| compound | space group | theory | remark | formation enthalpy [eV/atom] | experiment |
|---|---|---|---|---|---|
| tetragonal HgMn₆S₇ | #119 | GGA-PBEsol | - | -0.34 | - |
| cubic LaGa₂ | #227 | HSE06 hybrid DFT | - | -0.67 | LaGa2 (P6/mmm): formation enthalpy = -207 kJ/mol (298.15 K, liquid gallium solution calorimetry) |
| monoclinic RhCu₅ | #10 | MACE-MPA-0 (machine-learned potential) | - | 0.02 | - |
| tetragonal Ca₅Au₄Cd | #123 | GGA-PBEsol | - | -0.67 | - |
| La4Au3Pb | Pmm2 | mBEEF | - | -0.89 | - |
| Sr2SiPtO6 | I4/m | GGA-PBEsol | - | -2.21 | - |
| monoclinic Pb₃Cd₂S₂Te₃ | #8 | r2SCAN meta-GGA | doubtful: it includes the strain energy of another functional's geometry | -0.50 | - |
| Mg2PtAl | P63/mmc | TPSS | - | -0.65 | - |